Simulation summary

According to PBE+D3, a neutral missing Ga atom in ordered Ga₀.₅Al₁.₅O₃ (R3) (40-atom cell, from the pure elements) (remark: doubtful: it includes the strain energy of another functional's geometry) has an E_form of 8.6 eV. At the DFT-PBE level, ordered Sn₀.₇₅Si₀.₂₅C (P4̄3m) shows a calculated maximum gap around the Fermi energy of 1.718 eV and a calculated gap between the highest occupied and lowest unoccupied levels of 1.718 eV. According to PW91, a neutral C self-interstitial in Si₄Ge₃C (P4̄3m) (32-atom cell) has a DOS within ~0.4 eV of E_F of 0.208 states/eV per atom. At the DFT-PBEsol level, a neutral missing Al atom in CuPt-type In₀.₅Al₀.₅P (28-atom cell) shows a calculated maximum gap around the Fermi energy of 0.843 eV and a calculated gap between the highest occupied and lowest unoccupied levels of 0.000 eV. As measured, In0.5Al0.5P (zincblende random alloy, F-43m) has a smallest direct gap of 2.6 eV (film, low-temperature optical absorption).